Calculated properties

| crystal | space group | system | method | remark | result | experiment |
|---|---|---|---|---|---|---|
| tetragonal Ca2GeB2O7 | #113 | - | r2SCAN | - | volume 10.5 Å³/atom | - |
| ZrSiS | P4/nmm | - | r2SCAN | - | phonon-limited resistivity at 300 K 19.0 μΩ cm | resistivity = 15 μΩ cm (tetragonal layered, single crystal, in the basal plane, 300 K, electrical transport) |
| orthorhombic nickel(II) chromate (NiCrO4) | #63 | at 600 K | r2SCAN+U | - | frequency below which heat is carried (50%) 83 cm-1; frequency below which heat is carried (90%) 194 cm-1 | - |
| monoclinic Ca2InVO6 | #14 | electron transport | HSE06 + SOC | - | highest power factor over relaxation time (300 K) 9.1 ×10¹⁰ W/(m K² s); highest power factor over relaxation time (600 K) 17 ×10¹⁰ W/(m K² s); highest power factor over relaxation time (900 K) 18 ×10¹⁰ W/(m K² s) | - |
| rhombohedral LiSr3TaO6 | #167 | free holes | HSE06 + SOC | - | Seebeck coefficient at 300 K (doping 1e+18 per cm³) 720 μV/K; Seebeck coefficient at 300 K (doping 1e+19 per cm³) 522 μV/K; Seebeck coefficient at 300 K (doping 1e+20 per cm³) 325 μV/K; Seebeck coefficient at 300 K (doping 1e+21 per cm³) 141 μV/K | - |
| rhombohedral Zn2In2S5 | #160 | - | r2SCAN+rVV10 and r2SCAN | - | strongest infrared line 226 cm-1; strongest infrared line's intensity 729 km/mol; total infrared intensity 3097 km/mol; highest polar longitudinal frequency 409 cm-1 | - |
| CuIn5Se4S4 | P-42m | - | r2SCAN+rVV10 | - | mean on site force constant (Cu) 56 N/m; mean on site force constant (In) 147 N/m; mean on site force constant (Se) 117 N/m; mean on site force constant (S) 132 N/m | - |
| Sb4SiTe7 | P-3m1 | - | HSE06 + SOC | - | undoped Seebeck coefficient with scattering by density of states (300 K) 100 μV/K; undoped Seebeck coefficient with scattering by density of states (600 K) 58 μV/K; undoped Seebeck coefficient with scattering by density of states (900 K) 37 μV/K | - |
| wurtz-kesterite Ag2ZnSiS4 | - | - | r2SCAN | - | Frohlich mass (hole) 0.96 m_e; Frohlich mass (electron) 0.23 m_e | - |
| orthorhombic calcium tellurate (CaTeO4) | #60 | at 300 K | r2SCAN | - | lattice thermal conductivity 5.6 W/(m K); isotopically pure lattice thermal conductivity 5.7 W/(m K); lattice thermal conductivity in 100 nm grains 3.5 W/(m K); lattice thermal diffusivity 2.5 mm²/s; isochoric heat capacity 2.22 MJ/(m³ K); heat capacity weighted anharmonic linewidth percent of frequency 1.5 | - |
| chalcopyrite BeSiP2 | - | - | r2SCAN + SOC | - | undoped Seebeck coefficient (900 K) -61 μV/K | - |
| CaMgSn | P4/nmm | at 600 K | r2SCAN | - | frequency below which heat is carried (50%) 60 cm-1; frequency below which heat is carried (90%) 157 cm-1 | - |
| monoclinic KBiP2S6 | #4 | - | r2SCAN | - | isochoric specific heat at 298 K 0.431 J/(g K) | - |
| orthorhombic MgMnO3 | #62 | - | r2SCAN+U | - | mean phonon frequency (Mg) 290 cm-1; mean phonon frequency (Mn) 341 cm-1; mean phonon frequency (O) 468 cm-1 | - |
| tetragonal LaYS2F2 | #99 | - | r2SCAN | signs depend on the cell's orientation | electrons' part of the Pockels coefficient (r33) -0.86 pm/V; electrons' part of the Pockels coefficient (r51) -0.24 pm/V; electrons' part of the Pockels coefficient (r13) -0.19 pm/V | - |
| monoclinic RbTaCl6 | #15 | - | r2SCAN+rVV10 | - | rms displacement at 298 K (Rb, a) 0.184 Å; rms displacement at 298 K (Rb, b) 0.198 Å; rms displacement at 298 K (Rb, c) 0.182 Å; rms displacement at 298 K (Ta, a) 0.124 Å; rms displacement at 298 K (Ta, b) 0.132 Å; rms displacement at 298 K (Ta, c) 0.121 Å | - |